Simulation summary

crystal  space group  case  functional  result  measured
NaTl₂SbTe₃  P2₁3  -  r2SCAN+rVV10  compression modulus 19 GPa  -
nickel gallium sulfide (NiGa₂S₄)  P3̄m1  -  HSE06  calculated minimum direct energy gap 2.09 eV  smallest direct gap 1.71 eV (0 K, direct absorption edge against temperature)
Pt₂AgAu₃  Amm2  -  r2SCAN  formation energy from the elements 0.00 eV per atom  -
Mn3Sc2Te3O18  R32  -  r2SCAN+rVV10  compression modulus 142 GPa  -
NaLaBiSb₃O₁₁  P23  -  r2SCAN  formation energy from the elements -1.95 eV per atom  -
Ag2MgSn2Cl8  P-1  -  HSE06  hole Fermi surface complexity factor (HSE06) 2.7; minimum effective mass of holes over all directions at the HSE06 level 0.68 mₑ; HSE06-calculated hole mass mh along the highest-mass direction 6.18 mₑ; minimum vertical separation between the two highest valence bands near the VBM (HSE06) 0.02 eV; assured Nv*K* for holes (HSE06) 2.7; assured hole DOS mass mdh calculated with the HSE06 hybrid functional 2.83 mₑ  -
FeTi₁₅O₃₂  I4̄m2  -  r2SCAN+U  average volume per atom 11.4 Å3/atom  -
PbZr₂SnSe₂S₄  Pmn2₁  -  r2SCAN+rVV10  magnetic moment per atom 0.00 Bohr magnetons per atom  -
(0001)-oriented TiV₂Au₂C₂ surface  R3̄m  -  r2SCAN  surface energy 0.94 J/m2  -
RhCuZn₂Sb₂  I4̄2d  -  r2SCAN+rVV10  ρ 8.20 g cm⁻³; cohesive energy (E_coh) 3.37 eV per atom; DOS at EF 0.376 per eV per atom  -
Co₃Cu₅C  P3̄m1  -  r2SCAN  magnetic moment per atom 0.00 Bohr magnetons per atom  -
(110)-oriented MnP-type platinum silicide surface  -  -  r2SCAN  work function φ 4.81 eV  PtSi (Pnma): work function 5.4 eV (approximate mid-value of reported values)
magnesium orthostannate (Mg₂SnO₄)  R3m  spin-unpolarized  r2SCAN  calculated bandgap energy 1.67 eV  -
CsPd₄S₂  Cmmm  -  r2SCAN  magnetic moment per atom 0.00 Bohr magnetons per atom  -
(131)-oriented ordered Na₁.₅Li₀.₅SnO₃ surface  C2/m  -  r2SCAN  ionisation energy 5.56 eV  -
dihafnium nitride (Hf₂N)  I4₁/amd  -  r2SCAN  average volume per atom 15.5 Å3/atom  -